monoclinic In₂GeSiO₇ (No. 8)
functional: PBE+D3(BJ)
me*: 0.30 mₑ

triclinic Li₃AlAs₂Mo₂O₁₄ (No. 2), uniaxial strain ∥ [001]: +2.4%
functional: PBE
energy difference ΔE with respect to the unstrained lattice: 1.850 meV per atom
uniaxial normal stress (compression negative): 2.387 GPa

hexagonal iron monoantimonide (No. 194), treated as non-magnetic
functional: LAK
remark: doubtful: it includes the strain energy of another functional's geometry
relative energy vs. the run started from ferromagnetic order: 494.7 meV per Fe atom

tetragonal Pb₂MnSr (No. 139), same cell size and shape as SrMnSn₂
functional: LDA
computed band gap: 0.00 eV

orthorhombic ordered AlP₀.₂₅Sb₀.₅As₀.₂₅ (No. 25), at 8 GPa
functional: PBE
lowest Γ-point phonon frequency excluding acoustic modes (imaginary reported as negative): 55.78 cm⁻¹

tetragonal Mn₂CsP₂ (No. 139), collinear AFM, moments changing sign from one (001) plane to the next
functional: PBEsol
atomic volume: 20.4 Å3/atom
measured: Mn2CsP2 (I4/mmm): volume = 23.87 Å³/atom (diffraction)

WSeTe, sheet
functional: PET-OMAD-S (machine-learned potential)
average in-plane Young's modulus of the sheet: 104.9 N/m

cubic ordered Ba₀.₅Sr₀.₅TiO₃ (No. 225)
functional: WC
computed band gap: 1.75 eV
measured: Ba0.5Sr0.5TiO3 (alloy, Pm-3m): optical gap = 3.2 eV (film, spin-coated at 8000 rpm on Si, annealed at 850 C, Tauc plot from reflectance)

alpha′-Ag3In (Pm-3m)
functional: AM05
K0: 96 GPa

Na2O (Pnma)
functional: r2SCAN
atomic volume: 12.9 Å3/atom
measured: Na2O (Fm-3m): volume = 14.25 Å³/atom (diffraction)

monoclinic Si₂CGe (No. 6), (001)-plane biaxial strain: -1.5%
functional: PBEsol
density of states within about 0.4 eV of the Fermi energy: 0.141 states/eV per atom
energy difference ΔE with respect to the unstrained lattice: 6.212 meV per atom
mean in-plane stress σ∥ (positive = tensile): -4.171 GPa

trigonal Mg₂CaAs₂ (No. 164), (0001)-plane biaxial strain: +1.6%
functional: PBEsol
unit-cell parameter a: 4.407 angstrom
cell parameter along the c axis: 6.971 angstrom
crystal density: 3.378 g/cm³
mean nearest-neighbour (NN) spacing: 2.752 angstrom
shortest As–neighbor distance in the first coordination shell: 2.673 angstrom
first-shell As bond distance (max.): 3.069 angstrom
measured: unstrained Mg2CaAs2 (Al2CaSi2 type, P-3m1): density = 3.4 g/cm³ (X-ray density); unstrained Mg2CaAs2 (P-3m1): a = 4.34, c = 7.13 Å (diffraction)